Simulation summary

1. Hg2 Pb3 S5 (C2/m, No. 12): GGA-PBEsol atomic volume 23.9 Å^3/atom
2. In4 Te4 Zr1 (P-1, No. 2), uniaxial strain ε = -1% along [001]: PET-OMAD-S+D3(BJ) (machine-learned potential) atomic volume 27.6 Å^3/atom
3. Co2 Fe1 Ni6 (C2/m, No. 12): EAM (force field) atomic volume 11.0 Å^3/atom
4. Ni3 Si2 Ta1 (C2/m, No. 12): HSE06 hybrid DFT atomic volume 12.2 Å^3/atom
5. Fe1 Pd2 Ti1 (I4/mmm, No. 139): r2SCAN-L atomic volume 14.5 Å^3/atom
6. C1 N4 V5 (R-3m, No. 166): DFT-LDA atomic volume 8.3 Å^3/atom
7. Al2 Mo1 Ti3 (P-3m1, No. 164), uniaxial strain ε = -0.75% along [0001]: GGA-PBEsol atomic volume 15.6 Å^3/atom
8. C6 Si2 V3 W1 (P3m1, No. 156), P3m1 ordering, 17% unlike pairs: MACE-MPA-0 (machine-learned potential) atomic volume 11.3 Å^3/atom
9. Cr4 In1 Mo1 (F-43m, No. 216): GGA-PBEsol atomic volume 13.2 Å^3/atom
10. Al1 Bi1 Cl6 (R-3, No. 148): BEEF-vdW atomic volume 25.9 Å^3/atom [experimental value: Al1 Bi1 Cl6 (P21/c): volume 29.79 Å³/atom (diffraction)]
11. Co1 Hf3 Sb2 Ti3 (P-62m, No. 189): GGA-PBEsol atomic volume 18.5 Å^3/atom
12. Cu3 Na1 Te2 (R-3m, No. 166): PET-OMat-S (machine-learned potential) atomic volume 21.1 Å^3/atom
13. Mo1 Nb2 O8 (Cmm2, No. 35): WC atomic volume 13.9 Å^3/atom
14. Co7 Ti3 (C2/m, No. 12): GGA-PBEsol atomic volume 11.3 Å^3/atom
15. Ni1 Pt1 Si4 Zr2 (Pm, No. 6), biaxial ε∥ = +1.5%, (100) plane: GGA-PBEsol atomic volume 15.8 Å^3/atom
16. As1 La2 Se1 (C2/c, No. 15): GGA-PBEsol atomic volume 27.9 Å^3/atom
17. Mo6 Nb1 (R-3m, No. 166), biaxial ε∥ = -1.2%, (0001) plane: GGA-PBEsol atomic volume 15.4 Å^3/atom
18. Hf1 N3 Nb1 Zr1 (P3m1, No. 156): PET-OMat-S (machine-learned potential) atomic volume 11.6 Å^3/atom
19. ordered GaTe0.5Se0.5 (P-3m1, No. 164): rev-vdW-DF2 atomic volume 28.0 Å^3/atom
20. Ba1 Bi4 Ca1 Mg4 (Cmmm, No. 65): HSE06 hybrid DFT atomic volume 31.0 Å^3/atom
21. stannite-type Cu2ZnGeTe4, biaxial ε∥ = +1%, (110) plane: PET-OMAD-S (machine-learned potential) atomic volume 27.1 Å^3/atom
22. Ba2 Ge4 Ni1 Pt1 Ru2 (P-4m2, No. 115), biaxial ε∥ = +1.5%, (001) plane: GGA-PBEsol atomic volume 20.4 Å^3/atom
23. dinickel nitride (P4_2/mnm, No. 136): r2SCAN meta-GGA atomic volume 9.6 Å^3/atom
24. Ca4Ir2TiPtN4 (Fmmm): PET-OMat-S (machine-learned potential) atomic volume 16.6 Å^3/atom
25. indium monoselenide (C2/m, No. 12): r2SCAN+D3(BJ) (remark: doubtful: it relaxed to a cell whose proportions differ from the given one's by over 8%) atomic volume 26.8 Å^3/atom
26. Bi2 Ge3 S3 Te3 (R3m, No. 160): r2SCAN+rVV10 atomic volume 26.5 Å^3/atom
27. Cs2 In1 Sb1 (P2_1/m, No. 11), uniaxial strain ε = -1% along [010]: PET-OMAD-S (machine-learned potential) atomic volume 46.5 Å^3/atom
28. Al4 Ga2 P1 Sb5 (P3m1, No. 156): PET-OMat-S (machine-learned potential) atomic volume 28.5 Å^3/atom
29. Cu5 Ni5 Pt1 W1 (Cm, No. 8), under 2.5 GPa: GGA-PBEsol atomic volume 11.5 Å^3/atom
30. Au3 Ca2 Ga1 (R-3m, No. 166): BEEF-vdW atomic volume 22.1 Å^3/atom
31. Si4 Ta1 Zr5 (P4/m, No. 83): GGA-PBEsol atomic volume 17.7 Å^3/atom
32. Sc4BiSe3 (Pmmm), +2.4% uniaxial strain along [010]: r2SCAN meta-GGA atomic volume 22.5 Å^3/atom